Computed values

As measured, NaNCO (R3m) has a formation enthalpy of -1.05 eV/atom (298.15 K, critically evaluated thermochemical data). We ran LAK on rhombohedral NaNCO in R3m and found that its formation energy is -1.13 eV/atom. We ran r2SCAN on tetragonal In2AlN2Sb in I-4m2 and found that its formation energy is -0.36 eV/atom. We ran vdW-DF2 on trigonal Nb2TiC3 in P-3m1 and found that its formation energy is -0.74 eV/atom. We ran PET-OMAD-S (machine-learned potential) on hexagonal Li2CuP in P6_3/mmc and found that its formation energy is -0.58 eV/atom. When ZrSnS4 in I-4 is calculated with PBEsol, the formation energy is -0.73 eV/atom. We ran vdW-DF2 on rhombohedral ScInN2 in R-3m and found that its formation energy is -0.94 eV/atom. As measured, AgInTe2 (I-42d) has a formation enthalpy of -115.1 kJ/mol (powder, 298 K, solid-state EMF at 420-489 K). We ran PBEsol on tetragonal AgInTe2 in I-42d and found that its formation energy is -0.22 eV/atom. When tetragonal Ga2InAs2Sb in I-4m2 is calculated with MACE-MPA-0 (machine-learned potential), the formation energy is -0.23 eV/atom.